Computed values

Crystal & Symmetry & Case & measured & Functional & Remark & Formation energy [eV/atom] \\
\hline
tetragonal Ruddlesden-Popper Sr$_3$Hf$_2$O$_7$ & - & - & - & GGA-PBE & - & -3.2 \\
ordered ZrS$_{1.5}$Se$_{0.5}$ & P3m1, No. 156 & - & - & rev-vdW-DF2 & - & -1.6 \\
DyNi6Sn6 & No. 191 & - & - & GGA-PBE & - & -0.3 \\
ZnS & P6$_3$mc, No. 186 & initialized in the P63mc phase & ZnS (F-43m): formation enthalpy -205.98 kJ/mol (298 K, more stable of two crystalline forms) & DFT-LDA & doubtful: it includes the strain energy of another functional's geometry & -0.9 \\
NiSi & Pmmn & - & NiSi (Pnma): formation enthalpy -86.3 kJ/mol & GGA-PBEsol & doubtful: it includes the strain energy of another functional's geometry & -0.5 \\
CeNiGa & P-62m, No. 189 & - & - & DFT-LDA & - & -0.6 \\
HfAl & P4/mmm, No. 123 & - & HfAl (Cmcm): formation enthalpy -79.79 kJ/mol, or -0.4135 eV/atom (direct synthesis calorimetry) & GGA-PBEsol & - & -0.4 \\
ordered TaTe$_{1.5}$Se$_{0.5}$ & P3m1, No. 156 & - & - & PBE+D3(BJ) & - & -0.4 \\
rock-salt SiC & - & - & SiC (phase not stated): formation enthalpy -65.3 kJ/mol, or -0.338 eV/atom (298 K, marked uncertain) & GGA-PBE & doubtful: it includes the strain energy of another functional's geometry & 0.5 \\
VPtSe2Te2 & No. 10 & - & - & GGA-PBE & doubtful: it includes the strain energy of another functional's geometry & -0.3 \\
CoCdSi2As2 & R3m & - & - & r2SCAN meta-GGA & doubtful: it includes the strain energy of another functional's geometry & 0.2 \\
rhombohedral MoB$_2$ & - & - & MoB2 (phase not stated): formation enthalpy -0.332 eV/atom (298 K) & GGA-PBEsol & - & -0.5 \\
NiAgAl2 & R-3m & - & - & GGA-PBEsol & - & -0.2 \\
CdPbTe2 & R3m & - & - & PET-OMat-S (machine-learned potential) & - & -0.3 \\
CoPt2NiAl4 & Pm & - & - & r2SCAN meta-GGA & - & -0.8 \\
HfO2 & Pca21 & - & HfO2 (phase not stated): formation enthalpy -1118 kJ/mol (298 K) & RPBE & doubtful: it includes the strain energy of another functional's geometry & -3.2 \\